| Crystal | Symmetry | Case | Functional | Remark | Result | experiment |
|---|---|---|---|---|---|---|
| GaB3SbAs3 | R3m | - | MACE-MPA-0 (machine-learned potential) | - | atomic volume 17.1 Å3/atom | - |
| Y3Sc2InP6 | P3m1 | - | PET-OMAD-S (machine-learned potential) | - | bulk modulus B 89 GPa | - |
| ZrTi4N5 | R-3m | +1.6% biaxial strain in the (0001) plane | MACE-MPA-0 (machine-learned potential) | - | atomic volume 10.3 Å3/atom | - |
| GeSSe | P3m1 | - | PET-OMAD-S+D3(BJ) (machine-learned potential) | - | Hill-averaged shear modulus G_H 24.79 GPa; VRH Young's modulus 63.38 GPa; elastic tensor component C11 139.5 GPa; elastic tensor component C12 52.23 GPa; elastic tensor component C13 22.74 GPa; elastic tensor component C33 42.01 GPa | - |
| Zn6MoWN8 | Pm | +1% biaxial strain in the (010) plane | PBEsol | - | m_h* (harmonic average over directions) 1.420 m0; strain energy 1.815 meV atom⁻¹; mean in-plane stress σ_∥ (positive = tensile) 2.532 GPa | - |
| CuAu-ordered GaP0.5As0.5 | - | uniaxial strain ε = -0.5% along [001] | PBEsol | - | length of lattice vector a 3.929 angstrom; lattice parameter c 5.518 angstrom; D_calc 4.784 g cm⁻³; average nearest-neighbor distance ⟨d_NN⟩ 2.386 angstrom; minimum distance from Ga to its nearest neighbors 2.372 angstrom; distance from Ga to its farthest first-shell neighbor 2.430 angstrom | - |
| In3Al3P3Sb2As | Amm2 | - | PET-MAD-S 1.6 (machine-learned potential) | - | formation energy per atom -0.40 eV per atom | - |
| SnPtS4 | P2/m | biaxially strained by -2.25% in the (001) plane, cell otherwise fixed | PBE+D3(BJ) | - | average nearest-neighbor distance ⟨d_NN⟩ 2.418 angstrom; minimum distance from Sn to its nearest neighbors 2.543 angstrom; distance from Sn to its farthest first-shell neighbor 2.558 angstrom | - |
| SrTiO3 | R3m | - | PBEsol | - | length of lattice vector a 5.515 angstrom; lattice parameter c 6.757 angstrom; D_calc 5.136 g cm⁻³; average nearest-neighbor distance ⟨d_NN⟩ 2.082 angstrom; min. NN distance for Ti 1.922 angstrom | SrTiO3 (Pm-3m): density 5.13 g/cm³ (specific gravity) |
| BAl3P2As2 | P3m1 | - | PBEsol | - | D_calc 3.252 g cm⁻³; average nearest-neighbor distance ⟨d_NN⟩ 2.251 angstrom; length of lattice vector a 3.766 angstrom; lattice parameter c 12.62 angstrom; average distance from the B site to its 4 nearest neighbors 2.203 angstrom | - |
| nickel monoxide (NiO) | P4/nmm | cell parameters taken from SnO | LDA | - | DOS within ~0.4 eV of E_F 1.077 states/eV per atom; spin polarisation of the electronic states near the Fermi level -42.28 %; maximum local spin moment 0.802 μ_B | unstrained NiO (Fm-3m): ordered moment 2 μB (for Ni, bulk) |
| Ga5AlN6 | R3 | uniaxial strain ε = +0.8% along [0001] | GFN1-xTB (tight binding) | - | atomic volume 12.9 Å3/atom | - |
| Fe2CoNi | P4/mmm | - | PBE | - | DOS within ~0.2 eV of E_F 1.203 states/eV per atom; spin polarisation of the electronic states near the Fermi level -73.04 %; maximum local spin moment 2.821 μ_B | - |
| carborundum (SiC) | R3m | - | GFN1-xTB (tight binding) | doubtful: it relaxed to a cell whose proportions differ from the given one's by over 8% | atomic volume 12.1 Å3/atom | SiC (P3m1): volume 10.35 Å³/atom (diffraction) |
| Pd3Bi2AlI2 | I-4m2 | - | rSCAN | - | DOS within ~0.2 eV of E_F 0.346 states/eV per atom | - |
| Ga8Te2Se3S3 | Cm | - | r2SCAN+D3(BJ) | - | m_h* (harmonic average over directions) 0.389 m0 | - |